crystal & symmetry & system & functional & remark & result & lab value \\
\hline
cinnabar cadmium(II) telluride (10-10) surface & P3121 & d_slab = 17.0 Å & DFT-PBE & - & calculated smallest direct gap 0.720 eV & bulk CdTe (sphalerite, F-43m): band gap = 1.5 eV (at Γ) \\
rhombohedral Bi2SSeTe & R3m & isolated sheet, 3-layer slab & HSE06@PBE & - & calculated band gap 0.5 eV & - \\
rhombohedral elemental antimony (0001) surface & - & d_slab = 14.7 Å & PBE+D4 & - & work function 4.3 eV & Sb (rhombohedral, R-3m): work function = 4.55 eV \\
trigonal Pb3Se2Te & P-3m1 & Ga_{Pb} (next to 3 Se and 3 Te), -1.5% (0001) biaxial strain ({111} of the parent cubic lattice), 16.7% Ga-doped & PBE0 & - & calculated widest gap near the Fermi level 0.210 eV; calculated gap between filled and empty levels 0.000 eV & - \\
MgAg3 & I4/mmm & (100) surface, 4.1 Å film & DFT-PBEsol & - & density of states within about 0.2 eV of the Fermi level 0.378 states/eV per atom & - \\
hexagonal VSeTe & P-6m2 & - & PBE+D3(BJ) & - & lattice constant a 3.402 Å; lattice constant c 12.77 Å & - \\
tetragonal Fe2Co3Ni3 & P-4m2 & neutral O_{i}, 32-atom simulation cell & DFT (LDA) & - & largest shift of a host atom 0.164 Å & - \\
tetragonal niobium monohydride & I4/mmm & - & PET-MAD-S 1.6 (machine-learned potential) & - & volume 10 Å³ per atom & - \\
LaTi3Si4 & Pm & - & MS2 & doubtful: it includes the strain energy of another functional's geometry & formation energy -0.5 eV per atom & - \\
orthorhombic TaNbAs2 (010) surface & Imm2 & d_slab = 3.4 Å & hybrid DFT (HSE06) & - & electron affinity 4.8 eV & - \\
trigonal TiWN (11-20) surface & P3m1 & d_slab = 7.5 Å & DFT-PBE & - & work function 3.6 eV & - \\
lautite (CuAsS) & Pnma & neutral Cu-on-S antisite, 24-atom cell & revTPSS & - & density of states within about 0.4 eV of the Fermi level 0.169 states/eV per atom & - \\
tetragonal MnAu4 (110) surface & I4/m & d_slab = 13.7 Å & DFT-PBEsol & - & mean distance to the nearest neighbour 2.765 Å; distance between the film's outermost nuclei 12.42 Å; shortest distance between two atoms 2.693 Å & - \\
zinc-blende BP & F-43m & (110) surface, 6.4 Å film & PBEsol+D3 & - & calculated band gap 0.5 eV & bulk BP (adamantine, F-43m): band gap = 2.0 eV (300 K) \\
rhombohedral TiTaSi2 & R-3m & - & PET-OMat-S (machine-learned potential) & - & volume 17 Å³ per atom & - \\
monoclinic Ir2PtNiSi4 & Pm & - & DFT (LDA) & - & volume 14 Å³ per atom & - \\
orthorhombic Mo2SSe3 & Pmn21 & isolated sheet, 1L & HSEsol & doubtful & electron affinity 4.1 eV & - \\
monoclinic HfSnSe4 & P2/m & isolated sheet, 3-layer slab & DFT-PBE & - & work function 5.8 eV & - \\
InGa3Se4 & P21/m & sheet, 2 layers & PBE+D3(BJ) & - & cleavage energy 0.3 J/m² & - \\
zinc-blende HgSe & F-43m & - & DFT (r2SCAN) & - & volume 30 Å³ per atom & volume = 28.15 Å³/atom (diffraction) \\
B8 aluminium arsenide & - & neutral v_{Al}, 72-atom supercell, As-rich conditions & DFT-PBE & doubtful: it includes the strain energy of another functional's geometry & formation energy 1.0 eV & - \\
hexagonal WMoS2Se2 & P-6m2 & Sb_{W}, 25% Sb-doped & PBE+D3(BJ) & doubtful & net spin moment of the cell 0.164 μB; largest spin moment on one atom 0.025 μB & - \\
monoclinic Re2S3Se & Pm & - & PBE+D3(BJ) & - & lattice constant a 5.765 Å; lattice constant b 3.047 Å; lattice constant c 6.371 Å & - \\
tetragonal argentic oxide & P42/mmc & - & PW91 & doubtful: the average over energy may be far from the value at the Fermi level itself, and can even change the other way & density of states within about 0.4 eV of the Fermi level 0.486 states/eV per atom & - \\